[HSE06] K2AuCoO4 [Amm2], (010) surface, 8.8 Å film: net moment = 0.2 μB/atom
[LDA] Cd3Pb4S5Te2 [No. 1], V_{Pb}^{0} center (site 2 of 4), 28-atom cell: theoretical widest gap near the Fermi level = 0.696 eV, theoretical gap between filled and empty levels = 0.000 eV
[HSE06] tungsten molybdenum silicide (WMo4Si3) [No. 140], (101) surface plane, 4.4 Å film: work function = 4.5 eV
[PET-OMAD-S (machine-learned potential)] Rb2Si2Se5 (010) [No. 15], 8.0 Å film: surface energy = 0.1 J/m2
[r²SCAN] TiCu6Al6 intermetallic [No. 12], Zn_{Al} center (site 2 of 3), 1 in 12: lattice constant a = 9.729 Å, lattice constant b = 8.449 Å, lattice constant c = 4.954 Å, mean distance from the doped site to its 14 nearest neighbours = 2.791 Å, change in volume per atom = -0.303 %
[r²SCAN] potassium platinum antimonide (K2PtSb2) [No. 63], (100) surface plane, 10.3 Å film: work function = 3.2 eV
[HSE06] niobium telluride (Nb3Te5) [No. 1], V_{Te}^{0} center (site 7 of 10), 32-atom cell: theoretical gap between filled and empty levels = 0.000 eV
[PBEsol] CdRbCO3F [No. 188], Na_{Rb} center, 1 in 6: theoretical widest gap near the Fermi level = 3.074 eV, theoretical gap between filled and empty levels = 3.074 eV; vs measured: undoped CdRbCO3F (P-6c2): band gap = 5.35 eV (optical absorption edge)